First-principles data

Formula & Space group & System & Theory & Remark & Result & lab value \\
\hline
CuPt-type GaInP$_{2}$ & - & neutral Ga$_{In}$, vs. pure elements, 28 atoms/cell & PET-OMAD-S (machine-learned potential) & - & formation energy E$_{f}$ -0.5 eV & - \\
CaCo2P2 & I4/mmm & (100) surface, 7.7 Å film & PBE & - & net magnetization 0.0 μB/atom & - \\
Hf3Zr & Pmm2 & - & PBEsol & - & lattice parameter a 3.170 angstrom; b-axis length 5.024 angstrom; c-axis lattice parameter 5.480 angstrom & - \\
AsGa & P3m1, trigonal & Fe$_{Ga}$, sublattice concentration 1/18 & PBE & - & lattice parameter a 4.061 angstrom; c-axis lattice parameter 6.683 angstrom; mean distance between the dopant and its 4 nearest neighbours 2.421 angstrom; change in cell volume per atom -0.446 % & - \\
PbSn$_{4}$Te$_{5}$ & I4/mmm, tetragonal & (110) surface plane, 9.7 Å thick film & PBEsol & - & IP 4.3 eV & - \\
SnGeSi6O16 & C2 & - & BLYP & doubtful: it includes the strain energy of another functional's geometry & formation energy referenced to the C2 phases of GeSi$_{3}$O$_{8}$ and SnSi$_{3}$O$_{8}$ -0.971 meV atom⁻¹ & - \\
α-O$_{2}$Pt & P$\bar{3}$m1, trigonal & 2D sheet, 2-layer & PBE+D3(BJ) & - & mean nearest-neighbour distance 2.046 angstrom; thickness excluding van der Waals radii 6.122 angstrom; average interlayer spacing 4.225 angstrom & - \\
Si$_{3}$Sn & R3m, rhombohedral & (11$\bar{2}$0) surface plane, H-terminated 8.1 Å slab & WC & - & IP 4.6 eV & - \\
CsMn$_{2}$P$_{2}$ & I4/mmm, tetragonal & - & PBE & - & electronic density of states near the Fermi level (within about 0.4 eV) 0.638 states/eV per atom; spin polarisation of the electronic states near the Fermi level -60.95 %; largest atomic spin magnetic moment 1.799 μB & ordered moment 2.94 μB (for Mn, 3.5 K, neutron powder diffraction) \\
In$_{2}$SSe & R3m, rhombohedral & I$_{S}$, sublattice concentration 1/7 & MACE-MPA-0+D3(BJ) (machine-learned potential) & - & ΔE$_{sub}$ 0.2 eV & - \\
FeB-type HfSi & - & (100) surface plane, 13.8 Å thick film & PBEsol & - & electronic density of states near the Fermi level (within about 0.2 eV) 0.472 states/eV per atom & - \\
AlC$_{2}$InTi$_{6}$ & P4/mmm, tetragonal & neutral V$_{Ti}$ (site 3 of 3), supercell size: 30 atoms & PBEsol & - & mean radial shift ⟨Δr⟩ of the defect's first neighbours (negative if inward) -0.062 angstrom; max. displacement of host atoms 0.072 angstrom & - \\